Task: estimate the PET-OMAD-S (machine-learned potential) result for ordered CdSe₀.₅Te₀.₅ in P3m1.
Answer: volume 31.1 Å³/atom

Q: What does GFN1-xTB (tight binding) give for rock-salt InN in Fm-3m?
A: The volume is 14.3 Å³/atom.
Measurements on InN (P63mc) find a volume of 15.39 Å³/atom (diffraction).

Q: What does PBE+D3(BJ) give for WNbSe₂Te₂ in P3m1?
A: The volume is 22.5 Å³/atom.

Q: What does PET-MAD-S 1.6 (machine-learned potential) give for YIn4N5 in I4/m?
A: The volume is 13.0 Å³/atom.

Q: What does rev-vdW-DF2 give for AlB₂N₃ in Cmcm (at 2 GPa)?
A: The volume is 10.0 Å³/atom.

Q: What does PBE+D3(BJ) give for ordered W₀.₇₅Mo₀.₂₅Se₂ in Imm2 (-1.5% biaxial strain in the (010) plane)?
A: The volume is 19.4 Å³/atom.

Q: What does PET-OMat-S (machine-learned potential) give for ordered Si₀.₅Ge₀.₅ in R-3m (+2% uniaxial strain along [11-20])?
A: The volume is 22.2 Å³/atom.

Q: What does MACE-MPA-0 (machine-learned potential) give for V₅HfCN₅ in P3m1 (-1.2% biaxial strain in the (0001) plane)?
A: The volume is 9.5 Å³/atom.

Task: estimate the PBEsol result for HfTi4N5 in Immm.
Answer: volume 9.8 Å³/atom

Task: estimate the PBE+D3(BJ) result for ordered RuCl₀.₅Br₂.₅ in Amm2 (-1% uniaxial strain along [100]).
Answer: volume 25.3 Å³/atom

Q: What does SevenNet-l3i5 (machine-learned potential) give for Cr2CoPb in Fm-3m?
A: The volume is 15.3 Å³/atom.

Q: What does MACE-MPA-0 (machine-learned potential) give for Sr2NbPbO6 in P4/mmm?
A: The volume is 15.4 Å³/atom.

Q: What does GFN1-xTB (tight binding) give for V₄HfC₃ in P6₃/mmc (remark: doubtful: it relaxed to a cell whose proportions differ from the given one's by over 8%)?
A: The volume is 10.8 Å³/atom.

Task: estimate the PBEsol result for CoNiAl2 in Pmn21.
Answer: volume 11.8 Å³/atom

Task: estimate the PET-OMAD-S (machine-learned potential) result for PbSrTa2O6 in P4/mmm (+1.5% biaxial strain in the (110) plane).
Answer: volume 13.2 Å³/atom

Q: What does PBEsol give for SnCu₅ in P-6m2?
A: The volume is 13.9 Å³/atom.

Task: estimate the PBEsol result for Mo₂W₃TaN₆ in P3m1 (-0.8% biaxial strain in the (0001) plane).
Answer: volume 10.0 Å³/atom

Task: estimate the r2SCAN result for Pb2SeTe in R3m.
Answer: volume 41.8 Å³/atom

Task: estimate the revTPSS result for CuAu-type In₀.₅Ga₀.₅As.
Answer: volume 25.6 Å³/atom

Task: estimate the PBE result for PtNa₂C₂ in P-3m1.
Answer: volume 18.8 Å³/atom

Task: estimate the PET-OMAD-S (machine-learned potential) result for LiIn5Se8 in F-43m.
Answer: volume 25.7 Å³/atom

Q: What does MACE-MPA-0 (machine-learned potential) give for gamma-Sn₂Bi₂O₇ (-2% uniaxial strain along [001])?
A: The volume is 13.8 Å³/atom.

Q: What does PBEsol give for GaAuSeTe in R3m?
A: The volume is 27.1 Å³/atom.

Q: What does PBEsol give for CuInO in P2/c (+4.5% uniaxial strain along [100])?
A: The volume is 16.9 Å³/atom.

Task: estimate the SevenNet-0 (machine-learned potential) result for Sc₈P₃I₃ in C2/m (-1.5% uniaxial strain along [001]).
Answer: volume 24.1 Å³/atom

Q: What does PET-MAD-S 1.6 (machine-learned potential) give for NbVHf₂N₄ in P-6m2?
A: The volume is 10.5 Å³/atom.

Task: estimate the rVV10 result for ordered GeS₀.₅Se₀.₅ in Pm (+1% biaxial strain in the (001) plane).
Answer: volume 24.0 Å³/atom

Task: estimate the MACE-MPA-0 (machine-learned potential) result for ZrSnSr₂O₆ in Amm2.
Answer: volume 14.3 Å³/atom

Task: estimate the r2SCAN result for VW₃Ta₂C₆ in Cm (-2% biaxial strain in the (010) plane).
Answer: volume 10.3 Å³/atom

Q: What does PBEsol give for Ga₂NbMn in Pmn2₁ (remark: not the ground state)?
A: The volume is 14.5 Å³/atom.

Task: estimate the MACE-MPA-0 (machine-learned potential) result for Ge2SnTiO6 in R3m.
Answer: volume 13.4 Å³/atom

Q: What does PBE give for MoSb in P6₃/mmc?
A: The volume is 21.6 Å³/atom.